DFT-LDA predicts that the (100) surface of calcium rhodium gallium germanide CaRh2GaGe (P4/nmm) (8.3 Å thick) has a calculated E_gap of 0.00 eV. r2SCAN meta-GGA predicts that substitutional tantalum on the zirconium site in barium zirconium palladium oxide Ba2ZrPdO6 (Fm-3m) (1 of 4 replaced) has a unit-cell parameter a of 8.190 Å, an average nearest-neighbor distance at the 6-coordinate dopant site of 1.987 Å and a volume change per atom of -0.031 %. r2SCAN+SOC gives the (101) surface of HfTa4Si3 (I4/mcm) (11.3 Å film) a calculated E_gap of 0.00 eV. r2SCAN meta-GGA gives the (100) surface of yttrium niobium nitride YNbN2 (Pnma) (14.0 Å thick) a density of states N(E) averaged over approximately EF ± 0.2 eV of 0.317 states/eV per atom. mTASK gives the (010) MgSiPAs surface (Cc) (12.4 Å thick) a VBM depth below vacuum of 5.50 eV. r2SCAN meta-GGA gives NiMoO4 (nickel molybdate) (Cmcm) a hole conductivity effective mass (directional harmonic mean) of 1.543 m_e and a maximum atom-resolved spin moment of 1.672 Bohr magnetons. Measurements on NiMoO4 (C2/m) find an ordered moment of 1.45 μB (for Ni, 1.5 K, neutron powder diffraction). PBEsol+DMFT predicts that CaYNi2As2 (P63/mmc) has a largest local d moment surviving at long times in the paramagnet of 0.051 Bohr magnetons and a largest instantaneous d-shell magnetic moment of 0.955 Bohr magnetons. optPBE-vdW predicts that Cu3AgHg2Si2S8 (P1) (remark: doubtful: it includes the strain energy of another functional's geometry) has a formation enthalpy of -0.44 eV per atom.